Computed values

Formula  Symmetry  Case  lab value  Theory  Remark  Result
trigonal Al2Ga3InP6  P3m1, No. 156  -  -  SCAN  -  hole eff. mass (directional harmonic avg.) 0.354 m_e
dhcp magnesium  P63/mmc, No. 194  -  -  CHGNet 0.3.0 (machine-learned potential)  -  cell volume per atom 22.9 Å³/atom
monoclinic W2TaTiN4  P2/m, No. 10  under 2.5 GPa pressure  -  MS2  -  N(E) within ~0.2 eV of E_F 0.515 states/eV per atom
monoclinic Mo3W2Nb  C2/m, No. 12  (001) plane strained biaxially by +0.8%  -  DFT (LDA)  -  N(E) within ~0.2 eV of E_F 0.488 states/eV per atom; energy difference ΔE with respect to the unstrained lattice 2.744 meV per atom; mean in-plane stress σ_∥ (positive = tensile) 4.000 GPa
rhombohedral NiRuSi4  R-3m, No. 166  -  -  MACE-MPA-0 (machine-learned potential)  -  elastic constant C44 21.36 GPa
monoclinic ZnSnO3 (zinc metastannate)  C2/m, No. 12  ε_[001] = +1.5%, uniaxial  -  DFT (LDA)  -  distance from Zn to its farthest first-shell neighbor 1.987 Å; mean transverse normal strain -0.458 %
orthorhombic HFeSe2  Pnnm, No. 58  (100) plane strained biaxially by +3%  -  DFT (LDA)  -  distance from Se to its farthest first-shell neighbor 1.702 Å; (100) out-of-plane strain -2.823 %
orthorhombic Nb2Ta2AsP3  Pmm2, No. 25  ε_[100] = -1.2%, uniaxial  -  DFT-r2SCAN  doubtful: the k-mesh, or the interpolation on it, may be too coarse  N(E) within ~0.2 eV of E_F 0.105 states/eV per atom
hexagonal InGaO3  -  -  volume 11.42 Å³/atom (diffraction)  DFT (LDA)  -  cell volume per atom 11.2 Å³/atom
GeTi2O6  C222  -  -  vdW-DF-C09  -  cell volume per atom 18.6 Å³/atom
ScGaO3  Cm  -2.4% biaxial strain in the (010) plane, other dimensions held  -  DFT-r2SCAN  doubtful  hole eff. mass (directional harmonic avg.) 1.969 m_e
gamma-Nb4N3  I4/mmm, No. 139  -  a = 4.382, c = 8.632 Å (tetragonal ordered); NbN0.75 (alloy, tetragonal, I4/mmm): density 8.32 g/cm³ (300 K, 42.9 at.% N)  DFT-PBEsol  -  a-axis lattice constant 4.352 Å; c lattice constant 8.570 Å; density 8.462 g/cc; mean nearest-neighbour (NN) spacing 2.152 Å; shortest N nearest-neighbour distance 2.143 Å; distance from N to its farthest first-shell neighbor 2.176 Å
B2 MgLa  -  -  -  rSCAN  -  N(E) within ~0.2 eV of E_F 1.023 states/eV per atom; mean Fermi velocity ⟨v_F⟩ 3.464 10⁵ m/s
PtS2 (platinum disulfide)  -  2D slab  -  DFT-r2SCAN  -  VBM depth below vacuum 6.66 eV
monoclinic Sn2Ge5Si  Pm, No. 6  ε_[100] = +4.5%, uniaxial  -  DFT-PBE  -  energy difference ΔE with respect to the unstrained lattice 13.98 meV per atom; uniaxial normal stress (compression negative) 3.684 GPa
trigonal In4Se3S  P3m1, No. 156  -  -  DFT (LDA)  -  m_e* 0.07 m_e
MgCr4O8  F-43m  +1% biaxial strain in the (001) plane  -  DFT-PBE  -  density 4.091 g/cc; mean nearest-neighbour (NN) spacing 1.950 Å; shortest O nearest-neighbour distance 1.926 Å; distance from O to its farthest first-shell neighbor 2.014 Å; (001) out-of-plane strain -1.079 %
YAl3O6  R3  -3.6% uniaxial strain along [0001]  -  MACE-MPA-0 (machine-learned potential)  without LO-TO splitting  maximum zone-center phonon frequency (no LO-TO splitting) 757 1/cm
orthorhombic ReB4 (rhenium tetraboride)  Immm, No. 71  (010) plane strained biaxially by +0.75%  -  DFT-PBE  -  distance from Re to its farthest first-shell neighbor 2.309 Å; (010) out-of-plane strain -0.457 %
L12 Ir3Ta  Pm-3m, No. 221  (001) plane strained biaxially by +1.5%  unstrained Ir3Ta (Pm-3m): volume 14.70 Å³/atom (diffraction)  DFT-r2SCAN  -  cell volume per atom 15.1 Å³/atom
cubic WO3 (tungsten trioxide)  Pm-3m, No. 221  ε_[001] = -4.5%, uniaxial  -  DFT-PBE  without LO-TO splitting  maximum zone-center phonon frequency (no LO-TO splitting) 751 1/cm
hexagonal GaLuO3  P63/mmc, No. 194  -  -  rSCAN  -  calculated bandgap 2.74 eV
hexagonal Li6PAs  P-6m2, No. 187  (10-10) plane strained biaxially by +1.5%  -  PET-MAD-S 1.6 (machine-learned potential)  -  energy difference ΔE with respect to the unstrained lattice 2.075 meV per atom; mean in-plane stress σ_∥ (positive = tensile) 1.414 GPa
monoclinic PtHfS4  P2/m, No. 10  +1.6% [001] uniaxial strain, lateral dimensions fixed  -  rev-vdW-DF2  -  m_e* 0.44 m_e
rhombohedral Ca2AsI  R-3m, No. 166  -  -  DFT-PBEsol  -  enthalpy of formation -1.50 eV atom⁻¹
layered perovskite MoSr2O4  I4/mmm, No. 139  (100) biaxial strain, ε_∥ = +1.6%, ε_⊥ = 0  unstrained MoSr2O4 (I4/mmm): band gap 0 eV (a metal, no gap)  DFT-PBE  -  calculated bandgap 0.00 eV
RuNbO4  Cmmm  at 10 GPa  -  DFT-PBE  doubtful  largest on-site spin moment 0.315 Bohr magnetons
Na2Zn2O3  P21/c  -3.6% biaxial strain in the (100) plane  -  HSE06@PBE  -  calculated direct gap E_g,dir 2.917 eV
TiVSi2  Cmmm  -  -  DFT-PBE  doubtful  mean Fermi velocity ⟨v_F⟩ 3.334 10⁵ m/s
tetragonal AlInSc2N4  I-4m2, No. 119  (100) biaxial strain, ε_∥ = +1.6%, ε_⊥ = 0  -  GW (G0W0 from PBEsol)  -  calculated direct gap E_g,dir 2.818 eV
VB  Fm-3m  -  VB (Cmcm): volume 9.16 Å³/atom (295 K, diffraction)  PET-OMAD-S (machine-learned potential)  -  cell volume per atom 9.6 Å³/atom
hexagonal ReTi2WS8  P-6m2, No. 187  -  -  DFT-r2SCAN  doubtful: the average over energy may be far from the value at the Fermi level itself, and can even change the other way  N(E) within ~0.4 eV of E_F 0.323 states/eV per atom; spin polarization ratio near the Fermi energy 34.45 %